Simulation summary

Task: estimate the DFT (r2SCAN) result for Ti₄AuAsN₂ [P-6m2].
Answer: mean density of states in a window of roughly ±0.4 eV centred on EF 0.475 states/eV per atom

Task: estimate the r2SCAN+D3(BJ) result for a sheet of SbP [R3m] (1 layer).
Answer: mean distance to the closest neighbouring atom 2.565 Å, separation of the outermost nuclei along the surface normal 1.417 Å and lattice parameter a 3.704 Å

Q: What does DFT (r2SCAN) give for a neutral C vacancy defect (Vac_{C}) (site 3 of 4) in Ta₂TiC₃ [P-3m1] (48-atom cell)?
A: The mean density of states in a window of roughly ±0.4 eV centred on EF is 0.298 states/eV per atom.

Measurements on undoped ZrSiO4 (I41/amd) find a band gap of 7.1 eV (estimate from synchrotron-excited luminescence spectra).
Task: estimate the SCAN result for Se substituting for Si in ZrSiO4 [I41/amd] (1 in 6).
Answer: calculated widest DOS gap near the Fermi level EF 3.446 eV and calculated energy of the lowest unoccupied state relative to the highest occupied state 3.446 eV

Q: What does DFT (r2SCAN) give for BaSrLa₂N₂Se₂ [Pc]?
A: The me* is 0.51 m_0.

Q: What does DFT-PBEsol give for a S-for-Se substitution (S_{Se}) in Sc₂CuSe [P2₁/m] (1 in 8) (remark: doubtful: it relaxed to a cell whose proportions differ from the given one's by over 8%)?
A: The mean density of states in a window of roughly ±0.4 eV centred on EF is 0.682 states/eV per atom.

Task: estimate the hybrid DFT (HSE06) result for a neutral Pt-on-Au antisite in PtAu2 [I4/mmm] (27-atom cell, Pt-rich) (remark: doubtful: it includes the strain energy of another functional's geometry).
Answer: defect formation enthalpy ΔHf 0.07 eV

Q: What does DFT (r2SCAN) give for a Cd-for-Al substitution (Cd_{Al}) (site 1 of 3) in AgAl₅ [P4/mmm] (1 in 20) (remark: doubtful)?
A: The substitution energy E_sub is 0.80 eV.

Task: estimate the r2SCAN+SOC result for a neutral Zn vacancy defect (Vac_{Zn}) (site 3 of 3) in ZrPt₆Zn₅ [C2/m] (36-atom cell, from the pure elements) (remark: doubtful: it includes the strain energy of another functional's geometry).
Answer: defect formation enthalpy ΔHf 1.54 eV

Task: estimate the optB88-vdW result for Sc₂Hf₂Zr(10-11) [R-3m] (8.2 Å film).
Answer: work function Φ 3.72 eV

Task: estimate the r2SCAN+D3(BJ)+SOC result for a sheet of HfZrS₄ [C2/c] (1 layer).
Answer: calculated band gap Eg 1.49 eV

Q: What does hybrid DFT (HSE06) give for MgZnTe₂(110) [I-42d] (6.7 Å film)?
A: The calculated Eg (direct) is 2.911 eV.